Computed values

formula  space group  case  observed  method  remark  result
ordered Nb0.25Ta0.75O2  #12  lattice parameters set to NbV3O8 values  -  DFT-PBEsol  doubtful: the average over energy may be far from the value at the Fermi level itself, and can even change the other way  D(E) averaged from about 0.4 eV below to about 0.4 eV above E_F 0.421 states/eV per atom
Al3PAs2  #119  under uniaxial strain of -2.25% in the [100] direction  -  GFN1-xTB (tight binding)  -  strain energy per atom 3.156 meV atom⁻¹; stress along the uniaxial loading direction (positive for tension) -2.129 GPa
Li2HfWO6  R3  +4.5% shear strain between [0001] and [1-100]  -  HSE06@PBE  -  calculated E_g^dir 4.964 eV
Zn2YNbO6  #9  -  -  MACE-MPA-0 (machine-learned potential)  -  Hill-averaged shear modulus G_H 27.82 GPa; Young's modulus (Voigt–Reuss–Hill average) 77.09 GPa; Poisson's ratio (Hill) 0.386; polycrystalline longitudinal sound velocity 5.460 km/s; aggregate shear-wave velocity V_S 2.356 km/s; θ_D^el 332.5 K
Sr2ZrIrO6  #123  -  -  DFT-PBE  -  volume per atom 13.7 Å3/atom
rock-salt NaBr  Fm-3m  -  volume = 26.65 Å³/atom (305 K, diffraction)  DFT-PBEsol  -  volume per atom 26.1 Å3/atom
ZrWO4F2  #47  -  -  DFT-PBE  -  formation energy from the elements -2.64 eV/atom
ordered Hf0.25Zr0.75Se2  #12  +5.4% shear deformation between [100] and [010]  -  DFT-PBEsol  -  D(E) averaged from about 0.4 eV below to about 0.4 eV above E_F 0.335 states/eV per atom; strain energy per atom 14.80 meV atom⁻¹; shear stress component 3.814 GPa
NaAgZnO2  I4mm  at 7.5 GPa  -  DFT-PBEsol  -  D(E) averaged from about 0.2 eV below to about 0.2 eV above E_F 0.109 states/eV per atom
Pd2Ni6GeSi7  Pm  -  -  MACE-MPA-0 (machine-learned potential)  without LO-TO splitting  ω_max(Γ) 370 cm⁻¹
InAlP2  P-4m2  -1% biaxial strain in the (001) plane  -  PET-OMAD-S (machine-learned potential)  -  volume per atom 22.6 Å3/atom
FePt2Ni9  P4/mmm  +3% biaxial strain in the (110) plane  -  CHGNet 0.3.0 (machine-learned potential)  -  strain energy per atom 14.51 meV atom⁻¹; average of the two in-plane principal stresses (tension taken as positive) 6.622 GPa
ordered Cd0.25Zn0.75O  #8  -  -  MACE-MPA-0 (machine-learned potential)  -  volume per atom 13.5 Å3/atom
B2PN  #115  (001) biaxial strain, ε_∥ = -2.4%, ε_⊥ = 0  -  DFT-PBEsol  -  strain energy per atom 18.45 meV atom⁻¹; average of the two in-plane principal stresses (tension taken as positive) -14.75 GPa
Na2Zn2SiSe  #99  (001) biaxial strain, ε_∥ = +3%, ε_⊥ = 0  -  DFT (LDA)  doubtful: the gap is so narrow that the bands may be crossed or inverted  calculated E_g^dir 0.343 eV
AlN  Fm-3m  -  bulk modulus = 295 GPa (powder, diamond anvil cell equation of state)  MACE-MPA-0 (machine-learned potential)  -  bulk modulus B_0 249 GPa
DyMn16Ir12  R3m  -  -  DFT-PBE  -  volume per atom 14.7 Å3/atom
In3P2As  #44  -  -  DFT-PBEsol  -  bulk modulus B_0 63 GPa
ordered Sc0.625Al0.125In0.25N  #3  biaxial ε_∥ = -1.5%, (001) plane  -  mBJ  doubtful  average electron effective mass 0.57 m_e
LiS2O2Cl  #44  -  -  PBEsol+D3(BJ)  -  average electron effective mass 2.15 m_e
SbAlNP  R3m  -  -  DFT (LDA)  -  D(E) averaged from about 0.2 eV below to about 0.2 eV above E_F 0.225 states/eV per atom; mean magnitude of the group velocity on the Fermi surface 12.92 10⁵ m/s
ordered NbWS3.5Se0.5  #156  -  -  GFN1-xTB (tight binding)  without LO-TO splitting  ω_max(Γ) 441 cm⁻¹
Ta2TiVB4  P2/m  -  -  PET-OMat-S (machine-learned potential)  -  Hill-averaged shear modulus G_H 126.7 GPa; Young's modulus (Voigt–Reuss–Hill average) 318.3 GPa
Sn3Si5  Cm  -  -  PET-MAD-S 1.6 (machine-learned potential)  -  volume per atom 25.2 Å3/atom
Mg2BiBr  R3m  -  -  PBE+D3(BJ)  without LO-TO splitting  ω_max(Γ) 266 cm⁻¹
stibiocolumbite (SbNbO4)  -  -  -  DFT-r2SCAN  without LO-TO splitting  ω_max(Γ) 901 cm⁻¹
MnNi2P  Fm-3m  -  -  DFT-PBEsol  -  formation energy from the elements -0.21 eV/atom
Ta4WN5  P-6m2  -  -  PET-OMat-S (machine-learned potential)  -  lowest zone-centre optic mode frequency (negative when imaginary) 72.86 cm⁻¹
Na2CoFeF6  #12  -  -  CHGNet 0.3.0 (machine-learned potential)  without LO-TO splitting  ω_max(Γ) 397 cm⁻¹
Nb3W3C5  #8  biaxial ε_∥ = +0.8%, (001) plane  -  DFT-PBE  -  volume per atom 11.8 Å3/atom
WFe2Al  #139  -  -  optB86b-vdW  -  D(E) averaged from about 0.4 eV below to about 0.4 eV above E_F 0.600 states/eV per atom; highest Γ-point phonon frequency of the simulation cell 366.8 cm⁻¹; maximum site-projected spin moment 0.898 μB
NaSrNiO3  Cmce  -  -  PBE+U  -  formation energy from the elements -1.85 eV/atom